Q: What does TPSS give for SrSO3 (No. 11) (remark: doubtful: it includes the strain energy of another functional's geometry)?
A: The formation energy is -2.17 eV/atom.
In the lab, SrSO3 (phase not stated) shows a formation enthalpy of -1177 kJ/mol (298 K).

Task: estimate the HSE06@PBE result for Zn2Sn2P3As (C2) (-1% biaxial strain in the (010) plane).
Answer: theoretical min. direct gap 1.401 eV

Q: What does GGA-PBE give for hexagonal Ni2In (P63/mmc) (at 4 GPa)?
A: The ΔV/V_0 is -2.799 %.

Q: What does GGA-PBE give for CrVO4 (chromium vanadium oxide) (No. 65) (P2/m before relaxation)?
A: The mean atomic volume is 9.8 Å³/atom.
Measurements on CrVO4 (Cmcm) find a volume of 11.38 Å³/atom (diffraction).

Q: What does EAM (force field) give for hexagonal close-packed Al?
A: The bulk modulus B_0 is 81 GPa.
Experimentally, Al (Fm-3m) has a bulk modulus of 70 GPa.

Task: estimate the GGA-PBE result for ordered Hf0.5Zr0.5O2 (No. 7) (external pressure of 2.5 GPa).
Answer: m_h* (harmonic average over directions) 2.366 mₑ

Q: What does GGA-PBEsol give for CuSe2 (copper selenide) (No. 58) ((001) biaxial strain, ε = +1.6%)?
A: The density of states within about 0.2 eV of the Fermi energy is 0.480 states/eV per atom, the E_strained − E_unstrained is 3.642 meV atom⁻¹ and the average of the two in-plane principal stresses (tension taken as positive) is 1.991 GPa.

Task: estimate the DFT-LDA result for Na2CuClBr2 (P3m1).
Answer: theoretical E_gap 1.41 eV

Q: What does GGA-PBE give for β-FeB?
A: The density of states within about 0.2 eV of the Fermi energy is 0.796 states/eV per atom, the degree of spin polarisation around E_F is -69.89 % and the highest spin moment of any atom is 1.258 μB.
Experimentally, it has an ordered moment of 1.1 μB (for Fe, 4 K, magnetisation).

Q: What does GGA-PBE give for SiO2 (No. 9) (+3% [010] uniaxial strain)?
A: The E_strained − E_unstrained is 1.289 meV atom⁻¹ and the applied uniaxial stress (σ > 0 for tension) is 0.948 GPa.

Q: What does DFT-LDA give for TiSiC2 (No. 156) ((0001) biaxial strain, ε = -1%)?
A: The lattice strain Δd/d_0 of the (0001) planes is 0.599 %.

Q: What does PBE+U give for LiAgMnF6 (lithium silver manganese fluoride) (No. 147)?
A: The formation energy is -2.37 eV/atom.

Task: estimate the r²SCAN result for Sc2In3AlN6 (scandium indium aluminum nitride) (No. 6) (remark: doubtful).
Answer: m_h* (harmonic average over directions) 0.757 mₑ

Task: estimate the LDA (VWN) result for TaNbN2 (P3m1).
Answer: density of states within about 0.2 eV of the Fermi energy 0.253 states/eV per atom and mean Fermi velocity ⟨v_F⟩ 3.296 10⁵ m/s

Q: What does SevenNet-l3i5 (machine-learned potential) give for intermetallic NbMnCoGa (No. 216)?
A: The v_L (polycrystal) is 4.321 km s⁻¹, the aggregate shear-wave velocity V_S is 1.436 km s⁻¹ and the θ_D^el is 204.5 K.

Q: What does GGA-PBEsol give for YSc2N3 (P-3m1)?
A: The formation energy is -1.98 eV/atom.

Task: estimate the MACE-MPA-0 (machine-learned potential) result for CsAg3O2 (cesium silver oxide) (No. 164).
Answer: formation energy -0.50 eV/atom

Q: What does GGA-PBEsol give for HfZrN (hafnium zirconium nitride) (No. 6) ((001) biaxial strain, ε = -0.75%)?
A: The mean atomic volume is 15.3 Å³/atom.

Task: estimate the r²SCAN result for KLaSn2O6 (potassium lanthanum tin oxide) (No. 121).
Answer: mean atomic volume 13.3 Å³/atom

Task: estimate the PET-OMat-S (machine-learned potential) result for A15 V3Ga (+1.5% [001] uniaxial strain).
Answer: E_strained − E_unstrained -0.084 meV atom⁻¹ and applied uniaxial stress (σ > 0 for tension) -0.168 GPa

Task: estimate the PBE+D4 result for Sb2Se2Te (No. 166) (remark: without LO-TO splitting).
Answer: ω_max(Γ) 193 1/cm

Task: estimate the PBEsol+D3(BJ) result for CuPt-type In0.5Al0.5P.
Answer: mean atomic volume 22.2 Å³/atom

Q: What does DFT-LDA give for Ga2AlSb3 (I-4m2)?
A: The θ_D^el is 270.4 K.

Task: estimate the PET-OMat-S (machine-learned potential) result for galena (PbS) (+1% equibiaxial strain in (001), other strain components zero).
Answer: lowest q = 0 optical phonon frequency ν_opt (minus sign if imaginary) -25.37 1/cm